LDA run on RbLi2SbBr6 (space group R-3) finished: average volume per atom = 31 Å³/atom
LDA run on Al2GaSb3 (space group R3) finished: average volume per atom = 28 Å³/atom
sX-LDA run on wurtzite CdTe (space group P63mc), +0.5% uniaxial strain along [0001] finished: average volume per atom = 34 Å³/atom; vs lab value: unstrained CdTe (F-43m): volume = 34.01 Å³/atom (diffraction)
PBEsol run on Cu3PS4 (space group Pmn21), -0.5% biaxial strain in the (010) plane finished: average volume per atom = 17 Å³/atom; vs lab value: unstrained Cu3PS4 (Pmn21): volume = 17.52 Å³/atom (diffraction)
OFR2 run on Ti2Se3 (space group R-3c), +0.5% biaxial strain in the (0001) plane finished: average volume per atom = 20 Å³/atom
LAK run on AlIn2Mg (space group I-4m2), +1.5% biaxial strain in the (001) plane finished: average volume per atom = 23 Å³/atom
HISS run on delafossite CuInO2, +1.5% uniaxial strain along [11-20] finished: average volume per atom = 14 Å³/atom; vs lab value: unstrained CuInO2 (R-3m): volume = 13.60 Å³/atom (diffraction)
LDA run on Ca2O7Sb2 (space group C2/m) finished: average volume per atom = 16 Å³/atom; vs lab value: Ca2O7Sb2 (Fd-3m): volume = 12.27 Å³/atom (diffraction)
r2SCAN run on Rh4W (space group I4/mmm) finished: average volume per atom = 14 Å³/atom
SCAN run on tau-MnAl (space group P4/mmm), -2.4% biaxial strain in the (110) plane finished: average volume per atom = 13 Å³/atom
PET-OMat-S (machine-learned potential) run on L12 Fe3Pt (space group Pm-3m) finished: average volume per atom = 13 Å³/atom; vs lab value: volume = 12.97 Å³/atom (diffraction)
PET-MAD-S 1.6 (machine-learned potential) run on Al3As2Ga4N5 (space group Cm) finished: average volume per atom = 14 Å³/atom
EAM (force field) run on AuAg4 (space group I4/m), at 2.5 GPa finished: average volume per atom = 17 Å³/atom
r2SCAN+rVV10 run on Sn3Ge2S10 (space group P-3m1), -0.8% biaxial strain in the (0001) plane finished: average volume per atom = 22 Å³/atom
r2SCAN run on TaV2W3 (space group Amm2) finished: average volume per atom = 15 Å³/atom
PBEsol run on RbTlI2 (space group R3m) finished: average volume per atom = 45 Å³/atom